{"compound": "cadmium metastannate", "space_group": "C2/m, #12", "system": "ε_biax = +0.8% in the (100) plane", "method": "PBEsol", "volume per atom [Å³/atom]": 14}
{"compound": "CoRh", "space_group": "R-3m, #166", "method": "SevenNet-l3i5 (machine-learned potential)", "volume per atom [Å³/atom]": 13}
{"compound": "Zn3HgSe2Te2", "space_group": "P3m1, #156", "method": "PBEsol+D3(BJ)", "lowest zone-centre optic mode frequency (negative when imaginary) [cm⁻¹]": 11.03}
{"compound": "zinc-blende gallium arsenide", "system": "under uniaxial strain of +2% in the [111] direction, other dimensions fixed", "method": "vdW-DF-cx", "lowest zone-centre optic mode frequency (negative when imaginary) [cm⁻¹]": 248.2}
{"compound": "GaP", "space_group": "R-3m", "method": "PBE+D3(BJ)", "volume per atom [Å³/atom]": 20, "measured": "GaP (F-43m): volume = 20.24 Å³/atom (diffraction)"}
{"compound": "ordered Hf0.5Zr0.5N", "space_group": "P3m1, #156", "method": "PET-OMat-S (machine-learned potential)", "Hill-averaged shear modulus GH [GPa]": 133.2, "Hill-averaged Young's modulus [GPa]": 337.8, "largest normal-mode wavenumber at the simulation cell's Brillouin-zone center [cm⁻¹]": 513.8, "relative energy E_rel (reference: P-3m1 ordering) [meV per atom]": -5.259, "VRH Poisson's ratio": 0.268, "polycrystalline longitudinal elastic wave velocity vl [km/s]": 6.362}
{"compound": "ordered Mg0.5Zn0.5O", "space_group": "R-3m, #166", "system": "-1.5% (0001) biaxial strain, out-of-plane dimension fixed", "method": "LDA", "strain energy per atom [meV per atom]": 6.372, "direction-averaged in-plane stress σip (positive for tension) [GPa]": -7.404}
{"compound": "ilmenite-type MnNiO3", "space_group": "R-3", "system": "-2.4% biaxial strain in the (11-20) plane", "method": "r2SCAN", "average electron effective mass [m0]": 2.77}